barium copper vanadium fluoride BaCuVF6 (P-31c, No. 163) / PBE+U / calculated E_g sampled on the k-grid (possibly larger than the full-zone gap, set to 0 when less than 0.1 eV) 0.17 eV
cesium silver telluride Cs5AgTe3 (P-62m, No. 189) / DFT-LDA / volume per atom 45.7 Å^3/atom
hexagonal Cl3CsMg, uniaxial [0001] strain of +0.75% / DFT (PBEsol) / m_h* (harmonic average over directions) 2.292 mₑ
hafnium tungsten oxide Hf3WO8 (Amm2, No. 38) / MS2 (remark: doubtful) / density of states within about 0.4 eV of the Fermi energy 0.366 states/eV per atom
Nowotny–Juza LiPZn, (001) plane strained biaxially by -2% / DFT (PBE) (remark: without LO-TO splitting) / highest-frequency Γ mode without LO–TO splitting 380 cm-1; vs observed: unstrained LiPZn (F-43m): highest zone-centre phonon = 363 cm⁻¹ (Raman scattering)
Heusler MnNi2Ge (Fm-3m), at 2.5 GPa / SCAN / density of states within about 0.2 eV of the Fermi energy 0.529 states/eV per atom / Fermi velocity averaged over the Fermi surface 5.146 10⁵ m/s / near-E_F spin polarization -18.76 % / max. atomic spin moment m_s 3.771 μB
HfSeS (P-3m1), -1.5% biaxial strain in the (0001) plane / r²SCAN+rVV10 (remark: without LO-TO splitting) / highest-frequency Γ mode without LO–TO splitting 333 cm-1
ordered YAl0.5Ga0.5O3 (R3, No. 146) / DFT (PBEsol) / ρ_calc 5.807 g/cc / mean nearest-neighbor separation 1.967 Å / a-axis lattice constant 5.335 Å / c lattice constant 12.90 Å / Y-site bond length averaged over the 6 nearest neighbours 2.345 Å
intermetallic Pt3Cd3Ga2 (Pmm2, No. 25) / MACE-MPA-0 (machine-learned potential) / formation energy -0.26 eV atom⁻¹
Li2NbO6Sb (R3, No. 146) / HSEsol / calculated band gap 4.35 eV
yttrium lutetium tantalum oxide YLuTa2O8 (C2, No. 5) / PBE0@PBE / calculated minimum direct energy gap 6.870 eV
perovskite F3KMg / r2SCAN meta-GGA / Poisson's ratio (Hill) 0.231 / longitudinal sound velocity v_l (polycrystalline) 6.889 km/s / polycrystalline shear wave velocity 4.077 km/s / Debye temperature derived from elastic moduli 579.0 K; vs observed: Poisson's ratio = 0.233 (cubic perovskite, 293 K, Hill average of single-crystal elastic constants, ultrasonic pulse), longitudinal speed of sound = 6.669 km/s (cubic perovskite, 293 K, Hill average of single-crystal elastic constants, ultrasonic pulse), transverse speed of sound = 3.934 km/s (perovskite, single crystal, 293 K, Hill average of single-crystal constants, ultrasonic pulse), Debye temperature = 557 K (cubic perovskite, 298 K, from elastic constants, from room-temperature elastic constants, Hill average, ultrasonic pulse)
calcium silver gallium antimonide CaAgGaSb2 (P3m1, No. 156) / PW91 / density of states within about 0.2 eV of the Fermi energy 0.283 states/eV per atom
lead beryllium oxide PbBe3O4 (P-62c, No. 190) / DFT (PBE) / ρ_calc 5.833 g/cc / mean nearest-neighbor separation 1.725 Å / a-axis lattice constant 4.637 Å / Pb-site bond length averaged over the 17 nearest neighbours 2.896 Å
GeHf3O8 (Cmmm, No. 65) / MACE-MPA-0+D3(BJ) (machine-learned potential) / formation energy -3.24 eV atom⁻¹
ordered Si1.5Sn0.5C (P3m1, No. 156), external pressure of 8 GPa / rev-vdW-DF2 / a-axis lattice constant 3.029 Å / c lattice constant 10.35 Å / ρ_calc 4.582 g/cc / mean nearest-neighbor separation 2.004 Å / shortest C–neighbor distance in the first coordination shell 1.842 Å / maximum first-shell C–neighbour separation r_max 1.898 Å
cadmium tin oxide CdSnO2 (P4mm, No. 99) / PBE+D3(BJ) / c lattice constant 4.326 Å / ρ_calc 6.416 g/cc / mean nearest-neighbor separation 2.221 Å
yttrium scandium indium nitride Y2Sc2InN5 (R3m, No. 160), -4.5% (11-20) biaxial strain, out-of-plane dimension fixed / DFT (PBE) / mean nearest-neighbor separation 2.236 Å / shortest Sc–neighbor distance in the first coordination shell 2.180 Å / maximum first-shell Sc–neighbour separation r_max 2.290 Å
S2Se6TaW3 (Pm, No. 6) / r2SCAN meta-GGA (remark: doubtful: it includes the strain energy of another functional's geometry) / formation energy -0.71 eV atom⁻¹
Sr2ZrTiO6 (Fm-3m), on the lattice of Ba2ZrTiO6 / MACE-MPA-0 (machine-learned potential) (remark: without LO-TO splitting) / highest-frequency Γ mode without LO–TO splitting 744 cm-1
W2Ta3 (Fmmm), -1% uniaxial strain along [100] / r2SCAN meta-GGA / volume per atom 17.0 Å^3/atom
intermetallic PdIn (R-3m, No. 166) / SevenNet-0 (machine-learned potential) / volume per atom 18.9 Å^3/atom
titanium bromide TiBr3, isolated sheet, in-plane strain: -1.5%, biaxial / DFT (PBEsol) / max. atomic spin moment m_s 0.731 μB / total energy per atom referenced to zero strain 3.155 meV/atom / avg. in-plane σ_2D (tension > 0) -0.631 N/m
ordered Sc0.75Al0.25N (Cmmm, No. 65), (001) plane strained biaxially by -0.8% / DFT (PBEsol) (remark: doubtful: the gap is so narrow that the bands may be crossed or inverted) / calculated band gap 0.08 eV